scandium silver copper chloride (Sc2AgCuCl8) [P-4], +4.5% (110) biaxial strain by PBEsol => me* 0.95 m₀
GeZrSnS6 [P3m1], cell parameters taken from HfZrSnS6 by PBE => mean distance to the closest neighbouring atom 2.580 angstrom, average Ge-site bond length (8 nearest neighbors) 2.711 angstrom
ordered GeS0.5Se0.5, 2D sheet by HSE06@PBE (remark: doubtful: the step to a band edge, which was taken from another method's bands, may not hold here) => calculated E_gap 1.40 eV
SrCaPI [P4/mmm] by rSCAN => D(E) averaged from about 0.2 eV below to about 0.2 eV above EF 0.073 states/eV per atom
intermetallic PtSn4 [Ccce] by revTPSS => volume per atom 23.3 Å³ per atom [experimental value: volume = 23.39 Å³/atom (diffraction)]
LiBiS3 [R-3c] by PBEsol+D3 => D(E) averaged from about 0.2 eV below to about 0.2 eV above EF 0.966 states/eV per atom
ordered Ga0.5Al0.5N [P3m1], -1.5% (0001) biaxial strain by r²SCAN => harmonic mean of the directional hole effective masses 0.686 m₀
barium calcium vanadium oxide (BaCaV2O7) [Immm] by PBE+U => maximum site-projected spin moment 0.000 μ_B
ordered MoSe0.5Te1.5 [P3m1] by PBE+D3(BJ) => lattice constant a 3.441 angstrom, unit-cell parameter c 13.45 angstrom, ρ 7.872 g/cm³, mean distance to the closest neighbouring atom 2.657 angstrom
ordered In0.75Ga0.25Sb0.25As0.75 [Pmm2] by MACE-MPA-0 (machine-learned potential) => volume per atom 29.8 Å³ per atom
MgY2S4 [P-6m2] by PBE => volume per atom 28.3 Å³ per atom
hexagonal GaP by PBE0@PBE => calculated Eg^dir 2.699 eV [experimental value: GaP (P63mc): band gap = 2.19 eV (nanostructure, film, 10 K, photoluminescence excitation)]
Te [Pm-3m], at 4.5 GPa by MACE-MPA-0 (machine-learned potential) => volume per atom 29.8 Å³ per atom [experimental value: Te (P3121) at ambient pressure: volume = 34.00 Å³/atom (diffraction)]
ordered Cd0.5Hg0.5Te [P3m1], +1% (0001) biaxial strain by Stillinger-Weber (force field) => energy relative to the unstrained structure 1.581 meV atom⁻¹, mean biaxial stress (tension positive) 0.751 GPa
vanadium tin sulfide (VSnS4) [C2/m] by PBE+D3(BJ) => heat of formation -0.64 eV/atom
ordered In0.5Al1.5O3 [R3], cell parameters taken from GaAl3O6 by GW (G0W0@PBE) => calculated E_gap 6.44 eV
Ti3Sn [Pm-3m] by MACE-MPA-0 (machine-learned potential) => lowest zone-center optical phonon frequency (negative if imaginary) 128.2 cm^-1
Cd2SeTe [R3m] by PBE+U => calculated E_gap 0.15 eV
ordered Ge1.5Si1.5N4 [P-6], -0.75% (0001) biaxial strain by PET-OMAD-S (machine-learned potential) => volume per atom 11.2 Å³ per atom
indium aluminum oxide (InAlO3) [R-3c], cell parameters taken from YAlO3 by PBE0@PBE => calculated E_gap 4.15 eV
LiFeS2O8 [P21] by PBE+U => volume per atom 11.8 Å³ per atom
Rb2SiF6 [Fm-3m], -0.5% uniaxial deformation along [111] by HSE06@PBE => calculated Eg^dir 9.583 eV
CuAl2-type AgIn2, +0.8% (001) biaxial strain by r²SCAN => volume per atom 22.6 Å³ per atom [experimental value: unstrained AgIn2 (I4/mcm): volume = 22.17 Å³/atom (diffraction)]
GeSi3C3Sn [Pm], P = 2.5 GPa by LDA => D(E) averaged from about 0.2 eV below to about 0.2 eV above EF 0.103 states/eV per atom